Simulation summary

MnFePd3Pt3 (#38), in the MnFePd3Ni3 lattice / PBEsol / magnetic moment per atom 1.05 μB per atom
Cu2CoAl (#156), in the Ir2CoAl lattice / LDA (VWN) (remark: doubtful) / magnetic moment per atom 0.28 μB per atom
IrCo (#166) / PBEsol / magnetic moment per atom 0.00 μB per atom
HfVO4 (#119), I-4m2 before relaxation / PBEsol / magnetic moment per atom 0.17 μB per atom
K2MnPI (Ima2), spins ferromagnetic / PBEsol+U / magnetic moment per atom 1.00 μB per atom
NaFeO2 (#12) / PBE+U / magnetic moment per atom 0.00 μB per atom [experiment: NaFeO2 (R-3m): saturation moment per atom = 1.25 μB (in a saturating field, pulsed-field magnetization to 25 T)]
Co2CuAg (#156) / RPBE / magnetic moment per atom 0.85 μB per atom
Mg4Ir10CoNiB4 (#83) / PBE / magnetic moment per atom 0.14 μB per atom
Mn3Zn5O8 (Cm) / PBE+U / magnetic moment per atom 0.31 μB per atom
Fe2OS (#12) / SCAN / magnetic moment per atom 0.00 μB per atom
TaVSn2S6TeSe (P3m1), +2.4% biaxial strain in the (0001) plane / vdW-DF-cx / magnetic moment per atom 0.10 μB per atom
TiGa2 (#191) / SCAN / magnetic moment per atom 0.16 μB per atom